At the r2SCAN meta-GGA level, Zr2Be2Zn (Cmmm) shows a crystal density of 5.70 g/cm³, an energy above the lowest-energy combination of other phases of -2 meV per atom, an atomization energy per atom of 4.34 eV atom⁻¹ and a DOS(EF) of 0.49 per eV per atom.

According to isotropic Eliashberg theory in r2SCAN, Ni6Pr12Ge (Im-3) has an isotropic Eliashberg Tc (r2SCAN, SOC-corrected where applicable) of 6.5 K.

At the r2SCAN meta-GGA level, Pr2B5 (C2/c) shows a crystal density of 5.71 g/cm³, an energy above the lowest-energy combination of other phases of -6 meV per atom and a DOS(EF) of 0.24 per eV per atom.

Measurements on AlSmO3 (Pnma) find a bulk modulus of 198 GPa (orthorhombic perovskite, Brillouin scattering). At the r2SCAN, Reuss's bound at 300 K level, AlSmO3 perovskite shows a bulk modulus in the Reuss approximation at room temperature from the r2SCAN meta-GGA of 190.3 GPa.

According to r2SCAN meta-GGA, Sc4TiN5 (I4/mmm) has an average volume per atom of 11 Å³ per atom.

According to r2SCAN+U, VIrO5 (C2/c) has a shear modulus of elasticity of 47 GPa and a modulus of elasticity of 114 GPa.

According to GW (G0W0 from r2SCAN), CaGe2O3 (Pnma) (start: r²SCAN) has a calculated band-gap energy of 3.8 eV.

As measured, MgGeO3 (C2/c) has a volume of 10.88 Å³/atom (293 K, diffraction). At the r2SCAN+U level, clinopyroxene MgGeO3 (C2/c) shows an average volume per atom of 11 Å³ per atom.